Simulation summary

PET-MAD-S 1.6 (machine-learned potential) predicts that S replacing C (SC) (site 1 of 2) in epsilon-W₂C (1/9 substitution) has a ΔE_sub of 2.55 eV. Measurements on CdSe (P63mc) find a volume of 28.05 Å³/atom (diffraction). PET-OMAD-S (machine-learned potential) gives wurtzite CdSe an average volume per atom of 28.2 Å³ per atom. revPBE gives a neutral Si-on-C antisite (SiC) (site 1 of 3) in 6H-SiC (48-atom host supercell, C-rich regime) (remark: doubtful: it includes the strain energy of another functional's geometry) a defect formation enthalpy ΔH_f of 5.69 eV. AM05 gives Mg₃Zn₃Te₂Se₄ [Cm] a directional harmonic mean hole mass ⟨1/m_h*⟩⁻¹ of 0.358 m0 and a ΔE_mix vs. P3m1 MgZnTe₂ and P3m1 MgZnSe₂ of 6.514 meV/atom. r2SCAN meta-GGA predicts that a (112̄0)-oriented SnGe surface [P6₃mc] (8.6 Å film with H-terminated surfaces) has an EA of 3.38 eV. GGA-PBE predicts that I substituting for Te (site 2 of 3) in a sheet of Bi2Sb2Se3Te3 (1 in 6) (remark: doubtful: it includes the strain energy of another functional's geometry) has a ΔE_sub of 0.08 eV. HSEsol gives the (100) surface of TaVO5 [Pmn21] (5.6 Å film) an EA of 4.54 eV. PW91 gives a (112̄0)-oriented ScGaN₂ surface [P3m1] (thickness t = 5.0 Å) an ionisation energy of 4.51 eV. GGA-PBE predicts that a (112̄0)-oriented CuPt-ordered In₂PAs surface (thickness t = 8.5 Å) has a theoretical minimum direct energy gap of 1.092 eV. MS2 gives MnZrO3 [R3c] (remark: not the ground state) a highest spin moment of any atom of 4.383 μ_B. Experiment gives Mn3AlC (Pm-3m) an ordered moment of 1.25 μB (perovskite type, for Mn). AM05 gives Mn₃AlC [Pm3̄m] a highest spin moment of any atom of 1.356 μ_B. GGA-PBEsol gives a (100)-oriented LaTiSi₂ surface [Pmn2₁] (thickness t = 7.5 Å) a workfunction of 3.42 eV. GGA-PBE gives a (010)-oriented SnGeN₂ surface [Ima2] (thickness t = 11.5 Å) an ionisation energy of 4.44 eV. rev-vdW-DF2 predicts that a neutral vacant Se site (VSe) (site 2 of 4) in Sn₃PtSe₈ [P3̄m1] (calculated in a cell of 36 atoms) has an average displacement of first-nearest-neighbor atoms away from the defect site of 0.002 Å and a largest atomic shift in the host crystal of 0.087 Å. GGA-PBEsol predicts that IrCu [P4/mmm] has a formation enthalpy of 0.30 eV atom⁻¹. PET-OMat-S (machine-learned potential) predicts that NiIn₂ [I4/mcm] has an elastic stiffness constant C44 of 21.40 GPa, a ν_H of 0.335, a v_L (polycrystal) of 3.192 km/s, a polycrystalline shear wave velocity of 1.588 km/s and an elastic Debye temperature θ_D of 198.7 K.